DFT results

[PBEsol] ZnAl2GeN4 (Pm), same cell size and shape as ZnAl2SnN4 (remark: without LO-TO splitting): maximum zone-center phonon frequency (no LO-TO splitting) = 728 cm-1
[r²SCAN] PbSi2CGe2 (P3m1), +1% biaxial strain in the (11-20) plane: perpendicular strain ε⊥ along the (11-20) normal = -0.432 %
[rVV10] Hg2Ga2S3Te (P3m1), at p = 1 GPa: mean density of states in a window of roughly ±0.2 eV centred on EF = 0.553 states/eV per atom
[GFN1-xTB (tight binding)] PbTe2 (I4/mcm), applied [110]–[001] shear of +6.75%: E_strain = 22.73 meV/atom, σ_shear = 3.896 GPa
[GAM] RbGaH4 (F-43m) (remark: without LO-TO splitting): maximum zone-center phonon frequency (no LO-TO splitting) = 1769 cm-1
[r²SCAN] MgLaScCd (F-43m), uniaxial strain ε = -1% along [100]: mean density of states in a window of roughly ±0.2 eV centred on EF = 1.117 states/eV per atom, average band velocity magnitude at EF = 2.613 10⁵ m/s, E_strain = 0.466 meV/atom, axial stress under uniaxial loading (tensile positive) = -0.582 GPa
[LDA] yttrium disilicide (I4/mmm): volume per atom = 20.4 Å^3/atom; vs expt.: YSi2 (P6/mmm): volume = 17.53 Å³/atom (diffraction)
[PBEsol] Hf3TiAl2C2 (P3m1) (remark: without LO-TO splitting): maximum zone-center phonon frequency (no LO-TO splitting) = 628 cm-1